HSE06+D3 predicts that PdTe2 (palladium ditelluride) [P-3m1, no. 164] has a computed band gap of 0.00 eV. Measurements on PdTe2 (P-3m1) find a band gap of 0 eV (a metal, no gap).

DD-r²SCANH with spin-orbit coupling gives In2 Na2 S6 Si1 [Cc, no. 9] (with r2SCAN cell and atomic positions) a computed band gap of 4.36 eV. Experimentally, In2 Na2 S6 Si1 (Cc) has a band gap of 3.27 eV (monoclinic).

BLYP gives NiSO4·H2O [C2/c] (remark: in its own antiferromagnetic order) a magnetic moment per atom of 0.00 Bohr magnetons per atom.

r²SCAN+D4 gives Rb1 Se2 Tb1 [R-3m, no. 166] an average volume per atom of 30.6 Å³ per atom. Measurements on it find a volume of 30.37 Å³/atom (153 K, diffraction).

revTPSS gives monazite-type strontium chromate(VI) an average volume per atom of 14.5 Å³ per atom. As measured, SrCrO4 (P21/c) has a volume of 14.26 Å³/atom (diffraction).

optB88-vdW gives Rh [Fm-3m] a shear modulus (isotropic average) of 148 GPa, a Young's modulus of a randomly oriented polycrystal of 373 GPa, a ν_iso of 0.260, a C11 of 408 GPa, a C12 of 184 GPa and a C13 of 184 GPa. In experiments on it, the shear modulus is 147 GPa (fcc, 298 K, annealed), the Young's modulus is 379 GPa (293 K, low reliability), the Poisson's ratio is 0.27, the C11 is 412.6 GPa (single crystal, 300 K) and the C12 is 193.5 GPa (single crystal, 300 K).

vdW-DF3-opt2 predicts that cubic Laves phase cerium dialuminide has a shear modulus (isotropic average) of 48.4 GPa, a Young's modulus of a randomly oriented polycrystal of 120 GPa, a ν_iso of 0.234, a C11 of 160 GPa, a C12 of 32.2 GPa and a C13 of 32.2 GPa. Measurements on it find a Poisson's ratio of 0.168.

DD-r²SCANH predicts that cubic diamond (carbon) (with r2SCAN cell and atomic positions) has a computed smallest direct band-gap energy E_g,dir of 7.24 eV. Experiment gives it a smallest direct gap of 7.3 eV (ultraviolet reflectance with Kramers-Kronig analysis).

RPBE gives inverse spinel ferrous orthotitanate [Imma, no. 74] a magnetic moment per atom of 0.00 Bohr magnetons per atom. Experiment gives Fe2TiO4 (ulvöspinel, Fd-3m) a saturation moment per atom of 0.029 μB (in a saturating field, approximate; weak net moment of a nominal antiferromagnet).

HSEsol predicts that Cs (caesium) [Im-3m, no. 229] has a magnetic moment per atom of 0.00 Bohr magnetons per atom.

HSE06 with spin-orbit coupling gives layered LiCoO2 [R-3m] (on the r2SCAN+U structure) a computed band gap of 4.24 eV.

B3LYP gives 211 MAX phase Nb2AlC a C33 of 294 GPa, a C44 of 135 GPa and a C66 of 110 GPa.

DFT-LDA predicts that CeN (cerium(III) nitride) [Fm-3m, no. 225] has a Ce spin magnetic moment m_s of 0.00 Bohr magnetons.

DFT (PBEsol) gives cubic strontium dichloride a highest zone-center phonon frequency with LO-TO splitting of 226 cm^-1 and a longitudinal optical phonon frequency at the Γ point of 226 cm^-1. Measurements on it find a zone-centre LO phonon of 243 cm⁻¹ (fluorite).

DFT-LDA predicts that CaB4O7 [P21/c] has an average volume per atom of 9.5 Å³ per atom.

r2SCAN meta-GGA predicts that franklinite (zinc iron oxide) has a lattice constant a of 8.428 angstrom. Experiment gives ZnFe2O4 (Fd-3m) a = 8.44 Å.

HSE06+D3 gives InBr3 (indium tribromide) [C2/m, no. 12] an average volume per atom of 30.2 Å³ per atom. Experiment gives it a volume of 30.33 Å³/atom (diffraction).

r2SCAN meta-GGA gives FeB-type titanium monoboride a lattice constant a of 6.102 angstrom, a lattice constant b of 3.048 angstrom and a lattice constant c of 4.557 angstrom. Experiment gives it a = 6.12, b = 3.06, c = 4.56 Å (diffraction, on the paper's own axes).

DFT (PBEsol) predicts that Rb3Nb2AsSe11 [Cc] has an average volume per atom of 28.8 Å³ per atom. Measurements on Rb3Nb2AsSe11 (Cc) find a volume of 29.12 Å³/atom (diffraction).

AM05 gives F1 O5 Pb1 Se1 V1 [Pbca, no. 61] a lattice constant a of 8.251 angstrom, a lattice constant b of 13.023 angstrom and a lattice constant c of 9.897 angstrom. Experimentally, F1 O5 Pb1 Se1 V1 (Pbca) has a = 8.147, b = 13.026, c = 9.812 Å (293 K, diffraction, on the paper's own axes).

BEEF-vdW predicts that Ta4AlC3 MAX phase has a bulk modulus B_0 of 237 GPa. In the lab, Ta4AlC3 (P63/mmc) shows a bulk modulus of 261 GPa (powder, anvil cell compression).

r²SCANh predicts that half-Heusler MnNiSb [F-43m, no. 216] has a Mn spin magnetic moment m_s of 4.05 Bohr magnetons and a Ni spin magnetic moment m_s of 0.10 Bohr magnetons. In experiments on MnNiSb (F-43m), the ordered moment is 3.85 μB (half-Heusler, for Mn, spin moment only, XMCD sum rules) and the ordered moment is 0.19 μB (for Ni, 15 K, polarized neutron scattering).

r²SCANh predicts that Re4 Si7 [Cm, no. 8] has a computed band gap of 0.38 eV. When ReSi1.75 (alloy, triclinic, P1) is measured, the band gap is 0.15 eV (298 K, indirect, optical measurements).

r²SCAN0 gives Na3Sn2ClF6 [R-3c] (on the r2SCAN structure) a computed smallest direct band-gap energy E_g,dir of 5.44 eV.